ilmenite NiTiO3 [R-3], (0001) surface, 4.5 Å film
functional: SevenNet-l3i5 (machine-learned potential)
surface energy: 1.54 J/m2

Sb6SSe4Te4 [Cm], freestanding sheet, 2-layer
functional: r2SCAN+D3(BJ)
remark: doubtful
ionization energy: 5.35 eV

pyrochlore LHO [Fd-3m]
functional: DFT (PBE)
energy of formation: -3.53 eV/atom

Bi2ZnCdK2 (11-20) surface [P-6m2], film thickness 7.2 Å
functional: hybrid DFT (HSE06)
ionization energy: 4.06 eV

gallium monophosphide (GaP), (0001) surface slab, ~13 Å thick, outermost Ga replaced by Al
functional: DFT (PBE)
mean distance to the nearest neighbour: 2.348 Å
height between the outermost atoms: 10.47 Å
distance from a replaced site to the nearest atom of the rest of the film: 2.391 Å

In3P2As [Cm]
functional: GFN1-xTB (tight binding)
bulk modulus: 63 GPa

NbTa3C4 [Pm-3m]
functional: DFT (LDA)
energy of formation: -0.69 eV/atom

Ga2RuLi [Fm-3m]
functional: PET-OMAD-S (machine-learned potential)
volume: 13.4 Å³/atom
lab value: volume 14.03 Å³/atom (diffraction)